Simulation summary

PET-MAD-S 1.6 (machine-learned potential) run on trigonal Zn4Be4S5Se3 (space group P3m1) finished: volume = 18.1 Å3/atom
PBEsol+SOC run on diamond-cubic Ge (space group Fd-3m) finished: volume = 23.2 Å3/atom; vs measured: volume 22.64 Å³/atom (298 K, diffraction)
HSE06+D3(BJ) run on trigonal TiAs2O6F2 (space group P-3) finished: volume = 13.9 Å3/atom
PET-MAD-S 1.6 (machine-learned potential) run on cubic MgNaRb2F6 (space group Fm-3m) finished: volume = 15.1 Å3/atom
DFT (LDA) run on trigonal ScNaS2O8 (space group P-3m1) finished: volume = 12.3 Å3/atom
SevenNet-l3i5 (machine-learned potential) run on NaAgCdGeO4 (space group I-4) finished: volume = 15.3 Å3/atom
DFT-PBEsol run on double perovskite TaAlSr2O6 (space group Fm-3m), +2% (110) biaxial strain finished: volume = 12.1 Å3/atom
vdW-DF-cx run on CdS (space group R3m) finished: volume = 25.1 Å3/atom; vs measured: CdS (F-43m): volume 24.81 Å³/atom (diffraction)